Computed values

GaAl₃In₂As₄P₂ [Cm, No. 8] by HSE06 => lowest optical phonon frequency at Γ (imaginary shown as negative) 44.67 cm⁻¹
WV₂Ge₂Si₄ [C222, No. 21] by PET-MAD-S 1.6 (machine-learned potential) => lowest optical phonon frequency at Γ (imaginary shown as negative) 154.2 cm⁻¹
Ir4N [Pm-3m], on the lattice of Co4N by SevenNet-l3i5 (machine-learned potential) => lowest optical phonon frequency at Γ (imaginary shown as negative) -86.37 cm⁻¹
Ca-Mn-Bi compound CaMn₂Bi₂ [I4/mmm, No. 139], at 0.5 GPa by SevenNet-0 (machine-learned potential) => lowest optical phonon frequency at Γ (imaginary shown as negative) 39.21 cm⁻¹
hR24-tungsten triboride by HSE06 => lowest optical phonon frequency at Γ (imaginary shown as negative) 199.2 cm⁻¹
Mg2ScSn [P4/mmm], -1.2% biaxial strain in the (001) plane by r²SCAN => lowest optical phonon frequency at Γ (imaginary shown as negative) 143.0 cm⁻¹
orthorhombic nickel monogermanide [Pnma, No. 62], +1% uniaxial strain along [001] by PBEsol => lowest optical phonon frequency at Γ (imaginary shown as negative) 105.2 cm⁻¹
strontium tungsten oxide SrW₂O₆ [C2/m, No. 12], -0.5% biaxial strain in the (001) plane by r²SCAN => lowest optical phonon frequency at Γ (imaginary shown as negative) 109.9 cm⁻¹
HfWS₃Se [P3m1, No. 156] by rVV10 => lowest optical phonon frequency at Γ (imaginary shown as negative) 26.16 cm⁻¹
NbVRe2 [Fm-3m] by PBEsol => lowest optical phonon frequency at Γ (imaginary shown as negative) 174.6 cm⁻¹, electronic mean free path at T = 300 K 16.48 nm
rubidium sodium magnesium oxide RbNaMgO₂ [C2/c, No. 15], +1.5% biaxial strain in the (001) plane by PBEsol => lowest optical phonon frequency at Γ (imaginary shown as negative) 48.32 cm⁻¹, one-third of the trace of the high-frequency dielectric tensor 3.099, orientationally averaged refractive index in the long-wavelength limit 1.760
ScGaAl2N4 [Cmmm], -1.5% uniaxial strain along [100] by r²SCAN => lowest optical phonon frequency at Γ (imaginary shown as negative) 194.1 cm⁻¹
M'-lutetium orthotantalate [P2/c, No. 13], -2.4% biaxial strain in the (100) plane by PBEsol => lowest optical phonon frequency at Γ (imaginary shown as negative) 108.9 cm⁻¹, one-third of the trace of the high-frequency dielectric tensor 4.901, orientationally averaged refractive index in the long-wavelength limit 2.214 [expt.: unstrained LuTaO4 (M'-type fergusonite, P2/a, P2/c): electronic permittivity 4.18 (ceramic, 300 K, infrared reflectivity fit)]
lithium silver indium telluride LiAgIn₂Te₄ [I-4, No. 82], on the lattice of LiAgGa2Te4 by r²SCAN => lowest optical phonon frequency at Γ (imaginary shown as negative) 22.18 cm⁻¹, one-third of the trace of the high-frequency dielectric tensor 7.775, orientationally averaged refractive index in the long-wavelength limit 2.788
CaZn2TeO6 [R3] by r2SCAN+D3(BJ) => lowest optical phonon frequency at Γ (imaginary shown as negative) 95.84 cm⁻¹, one-third of the trace of the high-frequency dielectric tensor 3.804, orientationally averaged refractive index in the long-wavelength limit 1.950, birefringence (n_e − n_o) -0.041
Ga₃AlS₂Se₄ [Cm, No. 8] by PBEsol => lowest optical phonon frequency at Γ (imaginary shown as negative) 54.74 cm⁻¹
Ni₂BaSi₂N [I4/mmm, No. 139] by HSE06 => lowest optical phonon frequency at Γ (imaginary shown as negative) 138.8 cm⁻¹
niobium nickel germanide NbNi₆Ge [P-6m2, No. 187] by SevenNet-l3i5 (machine-learned potential) => lowest optical phonon frequency at Γ (imaginary shown as negative) 96.62 cm⁻¹
strontium bismuth oxide SrBi₂O₄ [C2/m, No. 12], -0.75% biaxial strain in the (100) plane by PET-OMAD-S+D3(BJ) (machine-learned potential) => lowest optical phonon frequency at Γ (imaginary shown as negative) 42.83 cm⁻¹
CuAlTe2 [I-42d], +3% biaxial strain in the (100) plane, other dimensions held by r²SCAN => lowest optical phonon frequency at Γ (imaginary shown as negative) 63.58 cm⁻¹
magnesium mercury zinc telluride Mg₂HgZn₂Te₅ [R3m, No. 160], at 1 GPa by r²SCAN => lowest optical phonon frequency at Γ (imaginary shown as negative) 16.77 cm⁻¹
barium bismuth telluride BaBi₂Te₄ [R-3m, No. 166] by LDA => lowest optical phonon frequency at Γ (imaginary shown as negative) 33.83 cm⁻¹
Ag4S3O3 [P1], +2% biaxial strain in the (100) plane by r²SCAN => lowest optical phonon frequency at Γ (imaginary shown as negative) 78.00 cm⁻¹
Rb₄HFBr₂ [P2/m, No. 10] by PBEsol => lowest optical phonon frequency at Γ (imaginary shown as negative) 38.14 cm⁻¹, one-third of the trace of the high-frequency dielectric tensor 2.626, orientationally averaged refractive index in the long-wavelength limit 1.620